rVV10 predicts that orthorhombic V2WTaS8 (Pmm2) ((010) biaxial strain, ε = +1.6%) has a lowest optical phonon at the zone centre (negative if imaginary) of 22.40 cm⁻¹. r2SCAN gives trigonal germanium disulphide (P3121) (remark: without LO-TO splitting) a highest zone-center phonon frequency of 408 cm⁻¹. HSE06 gives triclinic Bi3Ga3Te4Se2 (P-1) a formation energy of -0.25 eV per atom. PET-OMat-S (machine-learned potential) gives cubic PtBe5 (F-43m) a volume of 8.9 Å³ per atom. PBEsol predicts that NbTaAl10 (P312) has a lowest optical phonon at the zone centre (negative if imaginary) of 114.8 cm⁻¹, a resistivity from phonons at 300 K (in the basal plane) of 64.64 μΩ cm, a resistivity from phonons at 300 K (along c) of 51.38 μΩ cm, an electron-phonon coupling constant λ of 0.777 and an electrons' mean free path at 300 K of 3.572 nm. HSE06 gives tetragonal ScLaP2 (P4/mmm) a formation energy of -1.55 eV per atom. PBEsol gives cubic MnAuPt6 (Fm-3m) (remark: not the ground state) a formation energy of -0.09 eV per atom. SCAN+rVV10 gives rhombohedral Al2NP (R3m) ((0001) biaxial strain, ε = -3.6%) an energy relative to the unstrained cell of 31.88 meV/atom and a mean in-plane stress, positive in tension of -9.256 GPa. WC predicts that tetragonal Al3Fe2Mn (P4/mmm) has a density of states within about 0.2 eV of the Fermi level of 0.935 states/eV per atom, a spin polarisation near the Fermi level of -72.41 % and a largest spin moment on one atom of 2.118 μB. optB88-vdW gives BaCaNi2Ru2Ge4 (C222) a density of states within about 0.2 eV of the Fermi level of 0.414 states/eV per atom. r2SCAN gives rhombohedral TlZnAsSe (R3m) (remark: without LO-TO splitting) a highest zone-center phonon frequency of 219 cm⁻¹. PET-OMat-S (machine-learned potential) gives trigonal Al6PAs2Sb3 (P3m1) ((0001) biaxial strain, ε = -1.5%) an energy relative to the unstrained cell of 4.687 meV/atom and a mean in-plane stress, positive in tension of -1.926 GPa. LAK predicts that monoclinic AlGe (Cm) has a calculated band gap of 0.00 eV. PBEsol gives trigonal NaCsSeF6 (P312) ((0001) biaxial strain, ε = -2%) a static dielectric constant of 7.8. r2SCAN+rVV10 predicts that trigonal Pt2TiS2Se4 (P3m1) (remark: without LO-TO splitting) has a highest zone-center phonon frequency of 331 cm⁻¹. Experiment gives ScAlO3 (Pnma) a volume of 9.30 Å³/atom (283 K, diffraction). PBEsol gives ScAlO3 (Pmc21) a volume of 10.0 Å³ per atom. PBEsol gives cubic Zr3MgN (Pm-3m) (remark: without LO-TO splitting) a highest zone-center phonon frequency of 542 cm⁻¹. optB88-vdW gives BaAl2SnO6 (P-3m1) a mean electron effective mass of 0.41 electron masses. MACE-MPA-0 (machine-learned potential) predicts that tetragonal OsCeSi3 (I4mm) (remark: without LO-TO splitting) has a highest zone-center phonon frequency of 389 cm⁻¹. SevenNet-0 (machine-learned potential) gives orthorhombic La3AsS2 (Immm) (remark: without LO-TO splitting) a highest zone-center phonon frequency of 233 cm⁻¹. Experimentally, ZnTe (F-43m) has a hole mobility of 0.01 m²/(V s) (300 K, p-type). Experimentally, unstrained ZnTe (F-43m) has an electron mobility of 330 cm²/(V s) (300 K, highest reported). PBEsol on HSE06 bands with spin–orbit coupling gives ZnTe (F-43m) (+2.4% uniaxial strain along [001]) an electron mobility at 300 K (mean over directions) of 1217 cm²/(V s), an electron mobility at 300 K (along the stress) of 1214 cm²/(V s), an electron mobility at 300 K (across the stress, on average) of 1219 cm²/(V s), a hole mobility at 300 K (mean over directions) of 180.7 cm²/(V s), a hole mobility at 300 K (along the stress) of 140.7 cm²/(V s) and a hole mobility at 300 K (across the stress, on average) of 200.7 cm²/(V s). r2SCAN+D3(BJ) gives monoclinic Ge2STeSe2 (Cm) a mean distance from the Ge site to its 4 nearest neighbours of 2.391 Å. PBEsol gives rhombohedral BiInRb2I6 (R3) an elastic constant C13 of 11.23 GPa, an elastic constant C33 of 12.78 GPa, an elastic constant C44 of 7.82 GPa, a Poisson's ratio (Hill average) of 0.351, a longitudinal speed of sound in a polycrystal of 2.051 km/s and a transverse speed of sound in a polycrystal of 0.982 km/s. PET-OMAD-S (machine-learned potential) predicts that ZrCuZn2 (F-43m) has a longitudinal speed of sound in a polycrystal of 4.551 km/s, a transverse speed of sound in a polycrystal of 2.135 km/s and an elastic Debye temperature of 290.6 K.